Computed values

We ran vdW-DF-C09 on ordered InSe$_{0.5}$S$_{0.5}$ (space group P$\bar{6}$m2) and found that its formation energy is -0.59 eV per atom. When Li$_2$ZnOSe (space group P4/mmm) (+2.4% [100] uniaxial strain, lateral dimensions fixed) is calculated with PBE0 (remark: doubtful: the step to a band edge, which was taken from another method's bands, may not hold here), the theoretical smallest direct gap is 2.017 eV. When LiPbTiH6 (space group F-43m) (+1% biaxial strain in the (001) plane) is calculated with DFT (PBE) (remark: doubtful), the spin polarisation near the Fermi level is 58.50 %. We ran DFT (PBEsol) on Sb2GaP3 (space group Imm2) and found that its shear modulus (Hill average) is 26.53 GPa and its Young's modulus (Hill average) is 60.47 GPa. Measurements on LaAs (Fm-3m) find a volume of 28.72 Å³/atom (diffraction). When rock-salt lanthanum arsenide is calculated with optB88-vdW, the volume is 29.9 Å³ per atom. When GeZr$_2$O$_6$ (space group C2) (+0.5% uniaxial strain parallel to [001]) is calculated with DFT (PBE) (remark: doubtful), the hole mass (harmonic mean over directions) is 3.640 m_e. Experimentally, WSSe (Janus 2H-type monolayer, P3m1) has a highest zone-centre phonon of 423 cm⁻¹ (monolayer, 10 K, Raman). When WSSe (space group R3m) (-0.75% equibiaxial strain in (0001)) is calculated with PBE+D3(BJ) (remark: without LO-TO splitting), the highest zone-center phonon is 420 cm⁻¹. As measured, unstrained PtTe2 (Cd(OH)2 type, P-3m1) has a = 4.026, c = 5.221 Å (293 K, X-ray powder diffraction). As measured, unstrained PtTe2 (CdI2 type, P-3m1) has a density of 9.8 g/cm³ (single crystal, slightly Pt-deficient, trace S, hydrostatic weighing). When platinum ditelluride (PtTe$_2$) (space group P$\bar{3}$m1) (-1% equibiaxial strain in (10$\bar{1}$0)) is calculated with DFT (PBE), the lattice constant c is 5.329 Å, the density is 9.743 g/cm³, the mean distance to the nearest neighbour is 2.717 Å, the shortest distance from Pt to its first shell of neighbours is 2.717 Å, the longest distance from Pt to its first shell of neighbours is 2.728 Å and the strain normal to the (10-10) plane is 0.591 %.